With PBE, we obtain for La<sub>5</sub>LuO<sub>9</sub> (P3m1, no. 156) a mass per unit volume of 7.000 g/cc, a mean nearest-neighbor separation of 2.389 angstrom, a unit cell dimension a of 3.890 angstrom, a c-axis length of 18.35 angstrom and a mean Lu-site bond distance (CN = 4) of 2.263 angstrom.
Calculations on Ga5AlN3Sb3 (Pm) with PBE yield a density of states N(E) averaged over approximately E<sub>F</sub> ± 0.4 eV of 0.134 states/eV per atom.
With PBE+D3(BJ), we obtain for a sheet of Sb2SSeTe (biaxially strained in plane by +4.5%) a strain energy E<sub>s</sub> of 30.20 meV per atom and a mean in-plane 2D stress (positive = tensile) of 3.460 N/m.
Calculations on a 2D sheet of GeSn<sub>3</sub>O<sub>4</sub> with PBEsol yield a mean nearest-neighbor separation of 2.110 angstrom, a height difference Δz between the highest and lowest atoms of 2.356 angstrom, a unit cell dimension a of 4.085 angstrom, a cell length b of 6.740 angstrom and a mean Ge-site bond distance (CN = 4) of 2.089 angstrom.
With rSCAN, we obtain for Nb<sub>5</sub>C<sub>2</sub>N<sub>3</sub> (R-3m, no. 166) (+2.4% biaxial strain parallel to (0001)) a density of states N(E) averaged over approximately E<sub>F</sub> ± 0.2 eV of 0.430 states/eV per atom.
Calculations on Mo3Ir (Pm-3n) with vdW-DF-C09 (remark: doubtful: it includes the strain energy of another functional's geometry) yield a formation energy per atom of -0.09 eV atom⁻¹.
Calculations on CoCuInSb (Pmn2<sub>1</sub>, no. 31) (+2.4% biaxial strain parallel to (001)) with optB88-vdW yield a density of states N(E) averaged over approximately E<sub>F</sub> ± 0.2 eV of 0.691 states/eV per atom.
With PBEsol, we obtain for Li<sub>3</sub>FeN<sub>2</sub> (Ibam, no. 72) (8 GPa) a longest N bond length in the first coordination shell of 2.065 angstrom and a relative change in volume ΔV/V<sub>0</sub> of -6.144 %.
Calculations on MoWO<sub>6</sub> (P4mm, no. 99) (-1.2% biaxial strain parallel to (110)) with HSE06@PBE (remark: doubtful: the cells may differ in a second way, such as a distortion that only some of them made, so their differences needn't come from the stated change) yield a calculated E<sub>gap</sub> of 1.49 eV.
With PBE, we obtain for TaNbAl10 (P312) (+0.75% biaxial strain in the (0001) plane) (remark: doubtful) a density of states N(E) averaged over approximately E<sub>F</sub> ± 0.4 eV of 0.483 states/eV per atom.
With PET-MAD-S 1.6 (machine-learned potential), we obtain for TaNbN<sub>2</sub> (P-6m2, no. 187) an atomic volume of 10.8 A^3/atom.
With SCAN, we obtain for GaYN2 (Pmc21) a hole conductivity effective mass (directional harmonic mean) of 1.239 m_e.
With PBEsol, we obtain for Cu<sub>4</sub>OCl<sub>2</sub> (I4/mmm, no. 139) (6 GPa) a unit cell dimension a of 3.728 angstrom, a c-axis length of 13.49 angstrom, a mass per unit volume of 6.043 g/cc, a mean nearest-neighbor separation of 2.063 angstrom, a shortest O–neighbor distance in the first coordination shell of 1.864 angstrom and a longest O bond length in the first coordination shell of 1.864 angstrom.
Calculations on PbCdSe2 (P-6m2) with LDA yield an atomic volume of 31.6 A^3/atom.
With PBE, we obtain for L10 NiFe (P4/mmm) (-0.5% uniaxial strain along [100]) a magnetization M of 1.63 μB/atom. Experiment gives unstrained Fe0.5Ni0.5 (alloy, Fm-3m) a saturation moment per atom of 1.69 μB (experimental value quoted from Swartzendruber et al.).
With PET-OMat-S (machine-learned potential), we obtain for AgAl<sub>7</sub> (P-6m2, no. 187) a lowest Γ-point phonon frequency excluding acoustic modes (imaginary reported as negative) of 12.60 cm-1.
With PBEsol, we obtain for ZnSiN2 (R3m) (remark: doubtful) a static ε<sub>r</sub> of 10.9.
With LDA, we obtain for a 2D sheet of HfZrSeS<sub>3</sub>O<sub>2</sub> (strained +2% along both in-plane axes) a hole conductivity effective mass (directional harmonic mean) of 0.387 m_e, a strain energy E<sub>s</sub> of 6.671 meV per atom and a mean in-plane 2D stress (positive = tensile) of 2.570 N/m.
Calculations on Li7Mn4IrO12 (C2) with r2SCAN yield a formation energy per atom of -2.09 eV atom⁻¹.
Calculations on a 2D sheet of Zr<sub>2</sub>P<sub>2</sub>ClBr (strained -1% along both in-plane axes) with PBEsol yield a strain energy E<sub>s</sub> of 1.392 meV per atom and a mean in-plane 2D stress (positive = tensile) of -0.213 N/m.
Calculations on Sc<sub>2</sub>YN<sub>3</sub> (I4/mmm, no. 139) (keeping the Sc<sub>2</sub>InN<sub>3</sub> lattice) with PET-OMat-S (machine-learned potential) yield a K<sub>0</sub> of 213 GPa.
With HSE06@PBE, we obtain for a sheet of PbZrBr6 a calculated minimum direct energy gap of 4.062 eV.
With PBE, we obtain for HfSnC<sub>2</sub> (P3m1, no. 156) a mass per unit volume of 8.232 g/cc, a mean nearest-neighbor separation of 2.185 angstrom, a unit cell dimension a of 3.602 angstrom, a c-axis length of 17.30 angstrom and a mean Sn-site bond distance (CN = 4) of 2.208 angstrom.
Calculations on TaMoS4 (C2/m) (+3% uniaxial strain along [010], other dimensions held) with PBE+D3(BJ) yield a mean nearest-neighbor separation of 2.427 angstrom, a shortest S–neighbor distance in the first coordination shell of 2.413 angstrom and a longest S bond length in the first coordination shell of 2.460 angstrom.
Calculations on BaCo<sub>2</sub>Mn<sub>2</sub>O<sub>8</sub> (C2/m, no. 12) with r2SCAN yield a highest spin magnetic moment among all atomic sites of 2.870 μ_B.
Calculations on CuGaSe<sub>2</sub> (P4/mmm, no. 123) (-1.5% [001] uniaxial strain) with PBEsol yield a density of states N(E) averaged over approximately E<sub>F</sub> ± 0.2 eV of 0.392 states/eV per atom, a Fermi velocity averaged over the Fermi surface of 7.664 10⁵ m/s and a strain energy E<sub>s</sub> of 2.998 meV per atom.
Calculations on Sr2TiSnO6 (P4mm) (+1.5% biaxial strain in the (001) plane) with LDA yield an atomic volume of 12.5 A^3/atom.
Calculations on NiAs-type PtBi (P63/mmc) with LDA (VWN) yield a density of states N(E) averaged over approximately E<sub>F</sub> ± 0.2 eV of 0.465 states/eV per atom and a Fermi velocity averaged over the Fermi surface of 9.166 10⁵ m/s.
Calculations on PtPdAu<sub>2</sub> (P2/m, no. 10) (+0.5% [001] uniaxial strain) with SevenNet-0 (machine-learned potential) yield a strain energy E<sub>s</sub> of 0.087 meV per atom and a uniaxial tensile stress (negative in compression) of 0.335 GPa.
Calculations on SiGe (P-3m1) with HSE06 yield a calculated minimum direct energy gap of 0.559 eV.
Calculations on RhNiCuAl<sub>3</sub> (Cmcm, no. 63) with r2SCAN yield a formation energy per atom of -0.51 eV atom⁻¹.
With EAM (force field), we obtain for Pd<sub>3</sub>Au (Pm-3m, no. 221) (keeping the Cu<sub>3</sub>Au lattice) a lowest Γ-point phonon frequency excluding acoustic modes (imaginary reported as negative) of 150.0 cm-1.